HSE06@PBE run on monoclinic ordered Ga0.5Al0.5As [Cm], neutral As_{Ga} center (site 3 of 3), 36-site supercell finished: calculated widest gap in the density of states around E_F = 0.562 eV, calculated ε(lowest unoccupied) − ε(highest occupied) = 0.562 eV
PBE0@PBE run on greenockite (cadmium(II) sulfide) finished: calculated minimum direct band gap = 2.736 eV [expt.: band gap = 2.45 eV (wurtzite)]
r2SCAN run on (11-20) hexagonal AgAl surface [P-6m2], film thickness 8.8 Å (remark: doubtful) finished: near-Fermi-level density of states (DOS, window half-width ≈ 0.2 eV) = 0.396 states/eV per atom
PBEsol run on orthorhombic YTaGa2As2 [F222] finished: near-Fermi-level density of states (DOS, window half-width ≈ 0.4 eV) = 0.458 states/eV per atom
r2SCAN+rVV10 run on Ti2VN3 [I4/mmm], (110) surface, 8.3 Å film finished: E_vac − E_F = 3.06 eV
LDA run on monoclinic ordered Ga0.25Al0.75As0.75Sb0.25 [Cm] finished: hole eff. mass (directional harmonic avg.) = 0.179 m₀, arithmetic mean of the Voigt and Reuss shear moduli = 38.51 GPa, polycrystalline Young's modulus (Hill) = 97.55 GPa
MACE-MPA-0+D3(BJ) (machine-learned potential) run on rhombohedral ordered Cd0.5Zn0.5Te0.75Se0.25 [R3m] finished: C44 = 12.00 GPa, max. Γ phonon freq. (computed cell) = 189.9 cm^-1, VRH Poisson's ratio = 0.353, polycrystalline longitudinal sound velocity = 3.397 km/s, transverse sound velocity v_t of the polycrystalline aggregate = 1.617 km/s, Debye temperature from elastic wave velocities = 173.8 K
LDA run on rhombohedral YOF [R-3m], (0001) surface, 6.3 Å film finished: IP = 6.70 eV
PBEsol run on (11-20) trigonal PdPtSbSn surface [P3m1], film thickness 6.2 Å finished: mean distance to the closest neighbouring atom = 2.632 Å, film thickness (nucleus to nucleus) = 4.210 Å, shortest interatomic distance = 2.602 Å
r2SCAN run on tetragonal Zr2Fe [I4/mcm] finished: volume per atom = 18.6 Å³/atom [expt.: volume = 19.01 Å³/atom (diffraction)]
PBE run on monoclinic IrCoSi2 [P21] finished: minimum optical phonon frequency ω_min at the Γ point (imaginary modes negative) = 104.6 cm^-1
LDA run on (110) C1b MnPtSb surface, film thickness 6.6 Å finished: E_vac − E_F = 4.67 eV
PBEsol run on rhombohedral ordered MgTe0.25Se0.75 [R3m] finished: volume per atom = 27.8 Å³/atom
MACE-MPA-0+D3(BJ) (machine-learned potential) run on monoclinic ordered Mg0.4Zn0.6O [C2/m] finished: formation energy from the elements = -2.08 eV/atom
HSE06@PBE run on SnPtSe4, ultrathin sheet finished: IP = 5.88 eV
PBEsol run on BaTiSi3O9 [P-6c2], neutral H interstitial, 28-atom cell, from the pure elements finished: ΔE_f = 1.40 eV
PBEsol run on cubic Sn3PbF8 [Pm-3m] finished: transverse sound velocity v_t of the polycrystalline aggregate = 1.942 km/s, Debye temperature from elastic wave velocities = 256.4 K
PBE run on 3C-elemental silver finished: near-Fermi-level density of states (DOS, window half-width ≈ 0.2 eV) = 0.276 states/eV per atom, ⟨v_F⟩ = 13.88 10⁵ m/s
HSE06@PBE run on orthorhombic tridymite (silicon dioxide) [C2221], (110)-oriented surface, film thickness 4.4 Å finished: calculated VBM–CBM gap = 7.24 eV [expt.: bulk SiO2 (quartz, P3121): band gap = 9.0 eV (approximate)]
PET-OMat-S+D3(BJ) (machine-learned potential) run on triclinic ordered MgSn0.5Si0.25Ge0.25N2 [P1] finished: bulk elastic modulus = 140 GPa
rSCAN run on orthorhombic tungsten phosphide (remark: doubtful: it includes the strain energy of another functional's geometry) finished: formation energy from the elements = -0.41 eV/atom
BLYP run on hexagonal ZrMoN2 [P-6m2] finished: near-Fermi-level density of states (DOS, window half-width ≈ 0.2 eV) = 0.538 states/eV per atom
PBE run on (100) orthorhombic SnGe4Si surface [Imm2], 8.2 Å layer with hydrogen surface passivation (remark: doubtful: it includes the strain energy of another functional's geometry) finished: surface energy referenced to the bulk and molecular H2 = 0.319 J/m^2
LDA run on tantalum(IV) sulfide, ultrathin sheet (remark: doubtful) finished: near-Fermi-level density of states (DOS, window half-width ≈ 0.4 eV) = 0.605 states/eV per atom